First-principles data

* YSH [P-6m2]: DFT-LDA mean atomic volume 14 Å3/atom
* Ru3Mo2W3 [Pm], pressurized to 10 GPa: r2SCAN meta-GGA mean atomic volume 15 Å3/atom
* simple cubic elemental bismuth: PBEsol+D3(BJ) mean atomic volume 32 Å3/atom; vs experiment: Bi (R-3m): volume 35.38 Å³/atom (diffraction)
* ZnCd7SeTe7 [R3m]: Stillinger-Weber (force field) mean atomic volume 32 Å3/atom
* MgCaP2Te3Se3 [P1]: r2SCAN+D3(BJ) mean atomic volume 29 Å3/atom
* Zn2Cd2Se3Te [C2], (001) in-plane biaxial strain of -1%: r2SCAN meta-GGA mean atomic volume 27 Å3/atom
* TiSnBr6 [Fm-3m]: r2SCAN meta-GGA mean atomic volume 40 Å3/atom
* AgCdCO3H [P-6m2]: r2SCAN meta-GGA mean atomic volume 12 Å3/atom
* MnMg6As2 [P-62m], uniaxial [0001] strain of +0.75%: TM mean atomic volume 20 Å3/atom
* CoPdNi4 [C2/m], +3% uniaxial strain along [100]: EAM (force field) mean atomic volume 12 Å3/atom
* Al6Nb [C2/m]: r2SCAN meta-GGA mean atomic volume 16 Å3/atom
* monoclinic magnesium wolframate: PET-OMAD-S (machine-learned potential) mean atomic volume 11 Å3/atom; vs experiment: volume 11.00 Å³/atom (diffraction)
* Ca4Ni4Si3Ge [R3]: DFT (PBEsol) mean atomic volume 19 Å3/atom
* ZnCd2PbSe4 [Pm], ordered, space group Pm, 62% unlike pairs: HSE06 hybrid DFT mean atomic volume 29 Å3/atom
* VSiGe [P3112]: DFT (PBEsol) mean atomic volume 13 Å3/atom
* LaH2Cl [R-3m]: PET-OMAD-S+D3(BJ) (machine-learned potential) mean atomic volume 16 Å3/atom
* SnPb5S6 [C2/m]: DFT-LDA mean atomic volume 25 Å3/atom
* PbZrO3 [P21/m], -2.4% uniaxial strain along [010]: HSE06 hybrid DFT mean atomic volume 14 Å3/atom; vs experiment: unstrained PbZrO3 (Pbam): volume 14.27 Å³/atom (100 K, diffraction)
* W2Mo2NbCrC6 [Cm]: r2SCAN meta-GGA mean atomic volume 10 Å3/atom
* Ga4ZnMn5 [P4/mmm], (001) in-plane biaxial strain of +2.4%: SevenNet-0 (machine-learned potential) mean atomic volume 14 Å3/atom
* TaSi4C5 [P3m1]: GFN1-xTB (tight binding) mean atomic volume 12 Å3/atom
* HgZnSSe [P2/m]: MS0 mean atomic volume 20 Å3/atom
* Be3Hg2Se5 [R3m]: SevenNet-0 (machine-learned potential) mean atomic volume 22 Å3/atom
* Cd3Cu2Mn3 [Immm]: PET-OMat-S (machine-learned potential) mean atomic volume 16 Å3/atom